* Cu (Fm-3m), Co substituting for Cu, 1 in 27: DFT (PBE) lattice constant a 3.631 Å, mean dopant–neighbour distance over the 12 closest atoms 2.555 Å, atomic volume change ΔΩ/Ω_0 -0.313 %
* orthorhombic MoCrO4 (Cmmm): DFT (PBE) (remark: not the ground state) lattice constant a 6.494 Å, lattice parameter b 6.715 Å, c lattice constant 2.919 Å, D_calc 5.529 g/cm^3, nearest-neighbor distance averaged over all atoms 1.950 Å, shortest nearest-neighbor distance 1.930 Å
* ilmenite-type ZnGeO3 (R-3), Al substituting for Ge, 1 in 8: DFT (PBE) lattice constant a 5.038 Å, c lattice constant 13.99 Å, mean dopant–neighbour distance over the 6 closest atoms 1.939 Å, atomic volume change ΔΩ/Ω_0 -0.628 %
* tetragonal platinum monosulfide (PtS) (P4_2/mmc), phosphorus on the sulfur site, x_P = 12.5%: DFT (r2SCAN) lattice constant a 3.481 Å, c lattice constant 6.171 Å, mean dopant–neighbour distance over the 4 closest atoms 2.287 Å, atomic volume change ΔΩ/Ω_0 0.086 %
* CdZn2Se3 (P3m1), Cl substituting for Se (next to 4 Zn), 1 in 12: DFT (PBE) lattice constant a 4.183 Å, c lattice constant 10.30 Å, mean dopant–neighbour distance over the 4 closest atoms 2.692 Å, atomic volume change ΔΩ/Ω_0 2.196 %
* C15 YIr2, copper on the iridium site, site fraction 1/16: DFT (r2SCAN) lattice constant a 7.533 Å, mean dopant–neighbour distance over the 6 closest atoms 2.633 Å, atomic volume change ΔΩ/Ω_0 -0.625 %
* sulvanite-type copper tantalum sulfide (P-43m), cadmium on the copper site, site fraction 1/12: DFT (PBEsol) lattice constant a 5.463 Å, mean dopant–neighbour distance over the 4 closest atoms 2.574 Å, atomic volume change ΔΩ/Ω_0 2.751 %
* RuAl (P4/mmm), under +3% of biaxial strain in the (001) plane: DFT (PBEsol) lattice constant a 3.065 Å, c lattice constant 2.901 Å
* Li2PbGeSe4 (I-4): DFT (PBEsol) lattice constant a 6.028 Å, c lattice constant 12.04 Å
* trigonal HfZrSe2Te2 (P3m1), bismuth on the tellurium site (next to 3 Zr), x_Bi = 25%: r2SCAN+D3(BJ) lattice constant a 3.820 Å, c lattice constant 13.30 Å, mean dopant–neighbour distance over the 3 closest atoms 3.150 Å, atomic volume change ΔΩ/Ω_0 -0.559 %
* Mg5Zn2O7 (C2/m), Cu substituting for Mg (site 1 of 3), 20% Cu: DFT (PBE) lattice constant a 10.07 Å, lattice parameter b 3.060 Å, c lattice constant 8.948 Å, mean dopant–neighbour distance over the 6 closest atoms 2.171 Å, atomic volume change ΔΩ/Ω_0 0.656 %
* Co3NiAl4 (Im-3m), Mn substituting for Ni, 1 in 4: DFT (PBE) lattice constant a 5.730 Å, mean dopant–neighbour distance over the 8 closest atoms 2.459 Å, atomic volume change ΔΩ/Ω_0 -0.061 %
* rhombohedral ZnHfO3 (R3c): DFT (PBEsol) lattice constant a 5.264 Å, c lattice constant 14.27 Å, D_calc 8.491 g/cm^3, nearest-neighbor distance averaged over all atoms 2.003 Å, average bond length from Hf to its 6 closest atoms 2.078 Å
* Ge3Si (P-1): DFT (PBE) lattice constant a 4.024 Å, lattice parameter b 6.962 Å, c lattice constant 13.33 Å
* SrHfC3N6 (R3), Sc substituting for Sr, 1 in 4: DFT (PBEsol) lattice constant a 6.320 Å, c lattice constant 14.70 Å, mean dopant–neighbour distance over the 6 closest atoms 2.266 Å, atomic volume change ΔΩ/Ω_0 -3.277 %
* tetragonal WSi2 (I4/mmm): DFT (PBEsol) lattice constant a 3.204 Å, c lattice constant 7.819 Å, D_calc 9.929 g/cm^3, nearest-neighbor distance averaged over all atoms 2.595 Å, shortest nearest-neighbor distance 2.588 Å; vs experiment: a = 3.21, c = 7.88 Å (tetragonal), density = 9.87 g/cm³ (tetragonal, theoretical density)
* trigonal YGa3N4 (P3m1), germanium on the nitrogen site (site 1 of 4), x_Ge = 25%: DFT (PBEsol) lattice constant a 3.204 Å, c lattice constant 12.93 Å, mean dopant–neighbour distance over the 4 closest atoms 2.896 Å, atomic volume change ΔΩ/Ω_0 11.80 %
* trigonal SrCd2P2 (P-3m1): DFT (PBE) lattice constant a 4.384 Å, c lattice constant 7.321 Å, D_calc 5.103 g/cm^3, nearest-neighbor distance averaged over all atoms 2.755 Å, shortest nearest-neighbor distance 2.661 Å; vs experiment: a = 4.338 Å (powder, Guinier X-ray diffraction)
* θ-tantalum mononitride (P-6m2), zirconium on the tantalum site, site fraction 1/18: DFT (r2SCAN) lattice constant a 2.950 Å, c lattice constant 2.893 Å, mean dopant–neighbour distance over the 6 closest atoms 2.278 Å, atomic volume change ΔΩ/Ω_0 0.764 %
* monoclinic FeCoNi (C2/m): DFT-LDA lattice constant a 12.60 Å, lattice parameter b 2.406 Å, c lattice constant 4.197 Å, D_calc 9.600 g/cm^3, nearest-neighbor distance averaged over all atoms 2.406 Å, conventional unit-cell parameter β 109.4 °
* monoclinic BaSrS2O6 (Pm), bismuth on the sulfur site (site 2 of 2), x_Bi = 12.5%: DFT-LDA lattice constant a 4.470 Å, lattice parameter b 5.385 Å, c lattice constant 6.429 Å, mean dopant–neighbour distance over the 3 closest atoms 2.025 Å, atomic volume change ΔΩ/Ω_0 3.074 %
* trigonal ordered Sc0.5In0.5N (P3m1), biaxially strained by +3.6% in the (0001) plane: DFT (PBE) lattice constant a 3.694 Å
* CdZnO2 (Pmn21): DFT (PBEsol) lattice constant a 3.383 Å, lattice parameter b 6.102 Å, c lattice constant 5.319 Å, D_calc 6.346 g/cm^3, nearest-neighbor distance averaged over all atoms 2.018 Å, shortest nearest-neighbor distance 1.950 Å
* TiTa3Mo4 (Cmm2), Hf substituting for Mo (site 4 of 4), 12.5% Hf: DFT (PBEsol) lattice constant a 3.199 Å, lattice parameter b 4.635 Å, c lattice constant 17.83 Å, mean dopant–neighbour distance over the 14 closest atoms 2.997 Å, atomic volume change ΔΩ/Ω_0 1.948 %